cubic Laves phase lanthanum dialuminide by PBEsol → ν$_{VRH}$ 0.225, longitudinal sound velocity v$_l$ (polycrystalline) 5.271 km/s, v$_t$ (polycrystal) 3.142 km/s, θ$_D$ from the mean sound velocity 370.6 K; vs expt.: Debye temperature 331 K (calorimetric)
Hf$_4$CN$_3$ (#221) by PBEsol → ν$_{VRH}$ 0.230, longitudinal sound velocity v$_l$ (polycrystalline) 6.218 km/s, v$_t$ (polycrystal) 3.681 km/s, θ$_D$ from the mean sound velocity 537.2 K
C (Fd-3m) by LDA → ν$_{VRH}$ 0.082, empirically predicted hardness H$_V$ 82.61 GPa, longitudinal sound velocity v$_l$ (polycrystalline) 18.18 km/s, v$_t$ (polycrystal) 12.27 km/s, θ$_D$ from the mean sound velocity 2260 K; vs expt.: Poisson's ratio 0.07 (diamond, indenter), hardness 8000 kgf/mm² (diamond), longitudinal speed of sound 18.15 km/s (295 K, Voigt-Reuss-Hill average of measured elastic constants), transverse speed of sound 12.31 km/s (cubic, 298 K, quasi-isotropic), Debye temperature 2250 K (compiled low-temperature limit)
cubic Laves phase Ir$_2$Sc by PBEsol → ν$_{VRH}$ 0.298, longitudinal sound velocity v$_l$ (polycrystalline) 5.163 km/s, v$_t$ (polycrystal) 2.767 km/s, θ$_D$ from the mean sound velocity 362.3 K
B2 AuZn (Pm-3m) by RPBE → ν$_{VRH}$ 0.418
cesium silver yttrium chloride (Cs$_2$AgYCl$_6$) (#225) by AM05 → ν$_{VRH}$ 0.360, longitudinal sound velocity v$_l$ (polycrystalline) 3.093 km/s, v$_t$ (polycrystal) 1.445 km/s, θ$_D$ from the mean sound velocity 155.0 K
tin carbide (Sn$_5$C$_3$) (#215) by BLYP → ν$_{VRH}$ 0.265, empirically predicted hardness H$_V$ 4.925 GPa, longitudinal sound velocity v$_l$ (polycrystalline) 4.226 km/s, v$_t$ (polycrystal) 2.389 km/s, θ$_D$ from the mean sound velocity 278.7 K
zinc-blende gallium monophosphide by PBE → ν$_{VRH}$ 0.225, empirically predicted hardness H$_V$ 7.746 GPa, longitudinal sound velocity v$_l$ (polycrystalline) 6.009 km/s, v$_t$ (polycrystal) 3.578 km/s, θ$_D$ from the mean sound velocity 428.4 K; vs expt.: Poisson's ratio 0.31 (single crystal), Knoop hardness 8.24 GPa, longitudinal speed of sound 6.3 km/s, transverse speed of sound 3.75 km/s, Debye temperature 460 K (zincblende, 300 K)
CSiO4 (F-43m) by PBEsol → ν$_{VRH}$ 0.330, longitudinal sound velocity v$_l$ (polycrystalline) 11.38 km/s, v$_t$ (polycrystal) 5.735 km/s, θ$_D$ from the mean sound velocity 806.4 K
CuBr (F-43m), on the lattice of CuCl by PBE → ν$_{VRH}$ 0.480, longitudinal sound velocity v$_l$ (polycrystalline) 4.068 km/s, v$_t$ (polycrystal) 0.789 km/s, θ$_D$ from the mean sound velocity 98.74 K; vs expt.: unstrained CuBr (F-43m): longitudinal speed of sound 3.33 km/s (single crystal, low temperature, resonant Brillouin scattering), Debye temperature 207 K (300 K)
rock-salt barium monoselenide (#225) by PBEsol → ν$_{VRH}$ 0.262, longitudinal sound velocity v$_l$ (polycrystalline) 3.720 km/s, v$_t$ (polycrystal) 2.112 km/s, θ$_D$ from the mean sound velocity 213.4 K
NaCl-type caesium hydride by PBEsol → ν$_{VRH}$ 0.204, longitudinal sound velocity v$_l$ (polycrystalline) 2.366 km/s, v$_t$ (polycrystal) 1.442 km/s, θ$_D$ from the mean sound velocity 151.5 K
Cs₂AgScF₆ (Fm3̄m, No. 225), in the unit cell of Cs₂AgGaF₆ by PBEsol → ν$_{VRH}$ 0.381, longitudinal sound velocity v$_l$ (polycrystalline) 4.133 km/s, v$_t$ (polycrystal) 1.813 km/s, θ$_D$ from the mean sound velocity 238.1 K
TlCl (Fm-3m) by LDA → ν$_{VRH}$ 0.363, longitudinal sound velocity v$_l$ (polycrystalline) 2.511 km/s, v$_t$ (polycrystal) 1.163 km/s, θ$_D$ from the mean sound velocity 125.3 K; vs expt.: TlCl (CsCl type, Pm-3m): Poisson's ratio 0.33 (300 K, Hill average from single-crystal constants, ultrasonic pulse), transverse speed of sound 1.159 km/s (298 K, Hill average from single-crystal constants, ultrasonic pulse); TlCl (Pm-3m): longitudinal speed of sound 2.26 km/s (298 K), Debye temperature 125 K
RuNbSb half-Heusler by PBE → ν$_{VRH}$ 0.327, longitudinal sound velocity v$_l$ (polycrystalline) 5.385 km/s, v$_t$ (polycrystal) 2.730 km/s, θ$_D$ from the mean sound velocity 337.5 K
scandium(III) nitride (ScN) (#225), lattice parameters set to TiN values by revPBE → ν$_{VRH}$ 0.252, longitudinal sound velocity v$_l$ (polycrystalline) 11.67 km/s, v$_t$ (polycrystal) 6.726 km/s, θ$_D$ from the mean sound velocity 1041 K; vs expt.: unstrained ScN (Fm-3m): Debye temperature 721 K